Calculated properties

Ga3Rh4Mn (R-3m, #166); r2SCAN; states at the Fermi level per eV per atom of its element (Mn 3d) 0.16; states at the Fermi level per eV per atom of its element (Rh 4d) 0.20; states at the Fermi level per eV per atom of its element (Ga 4s) 0.012; states at the Fermi level per eV per atom of its element (Ga 4p) 0.083
Pu3ThRb4Se8 (R-3m, #166); r2SCAN+rVV10; electrons per atom (filled shells, Pu 5f) 5.5; band centre from the Fermi level (filled shells, Pu 5f) -0.99 eV; electrons per atom (filled shells, Se 4p) 4.7; band centre from the Fermi level (filled shells, Se 4p) -3.50 eV
Zn3Rh4W (P4/mmm, #123); r2SCAN; states at the Fermi level 0.28 per eV per atom
GaNbRu2 (P4/mmm, #123); r2SCAN; plasma frequency 3.90 eV; rms Fermi velocity 4.74 ×10⁵ m/s; resistivity times mean free path 17.7 ×10⁻¹⁶ Ω m²; lowest plasma frequency 2.23 eV; highest plasma frequency 4.51 eV; resistivity times mean free path along best axis 13.7 ×10⁻¹⁶ Ω m²
C12H12F3NO3S (P1, #1); r2SCAN+rVV10 shifted to the HSE06 gap; refractive index at 589 nm (at 41° from a) 1.58; refractive index at 589 nm (at 29° from c) 1.77; refractive index at 589 nm (at 36° from b) 1.78
AgPt2Mg (I4/mmm, #139); r2SCAN; calculated band gap 0.00 eV
MnGa2S4 (Pm); r2SCAN; distance to the next valence band of its spin 0.76 eV
PuK2Cs2O6 (C2/m, #12); HSE06; calculated band gap 2.61 eV
SnAl4S7 (Pc, #7); r2SCAN+SOC; valence spin splitting 0.00 meV; conduction spin splitting 88 meV
PtTe5 (Cmmm, #65); r2SCAN+rVV10; absorption of a small sphere in water (400 to 700 nm) 13 μm²/μm³; absorption of a small sphere in water (700 to 1350 nm) 1.9 μm²/μm³
Mg2Ga2Se3S2 (P-3m1); r2SCAN+rVV10; electron density of states mass 0.19 m_e; effective density of conduction states at 300 K 2.1e+18 per cm³; distance to the next conduction band 0.50 eV; hole mass 1.4 m_e; hole density of states mass 3.0 m_e; effective density of valence states at 300 K 1.3e+20 per cm³
CuRu5Ta2B2 (P4/mbm, #127); r2SCAN; absorption of a small sphere in water (400 to 700 nm) 8.2 μm²/μm³; absorption of a small sphere in water (700 to 1350 nm) 3.6 μm²/μm³
Al3GdCaO7 (P21, #4); r2SCAN; mean Bader basin volume (Ca) 12.7 Å³; mean Bader basin volume (Gd) 14.7 Å³; mean Bader basin volume (Al) 3.4 Å³; mean Bader basin volume (O) 16.1 Å³
Na5CaH7 (Cmcm); r2SCAN; distance to the next valence band 0.00 eV
ScNdGe (I4/mmm, #139); r2SCAN; permittivity at 633 nm (ε1) 4.5; permittivity at 633 nm (ε2) 20
Pd4ZrAs2 (P42/mnm, #136); r2SCAN; nearest neighbours (Pd–As) 2.43 Å; nearest neighbours (Zr–As) 2.84 Å
Sn5Te7 (P-3m1, #164); r2SCAN+rVV10; resistivity times mean free path along worst axis 47.4 ×10⁻¹⁶ Ω m²
Ca2Co12P7 (P-6); r2SCAN; magnetisation 0.35 T; spin polarisation at Fermi level 45 %
Rh4Pd5Ge4 (I4/m); r2SCAN; mean Bader basin volume (Rh) 15.2 Å³; mean Bader basin volume (Pd) 16.0 Å³; mean Bader basin volume (Ge) 12.5 Å³
barium magnesium carbonate (R-3c, #167); r2SCAN; bulk modulus 76 GPa; vs lab value: bulk modulus 66.2 GPa (single crystal, single-crystal X-ray diffraction in a diamond-anvil cell)
Eu2CrO3 (Immm); HSE06; calculated least direct gap 0.75 eV
orthorhombic praseodymium chromite; r2SCAN; Neel temperature without 4f moments 186 K; mean field temperature without 4f moments 260 K; Curie Weiss temperature without 4f moments -279 K; magnon bandwidth 47 meV; fastest magnon speed 16 km/s
Sr2Cr2O7 (P-1); r2SCAN+U shifted to the HSE06 gap; refractive index at long wavelengths 2.02; electronic permittivity 4.09; refractive index at 589 nm 2.20; birefringence at long wavelengths 0.050; birefringence at 589 nm 0.168; onset of direct absorption at 1 per μm 2.30 eV
USc3K3Se8 (R-3m, #166); r2SCAN+rVV10; volume 27.9 Å³/atom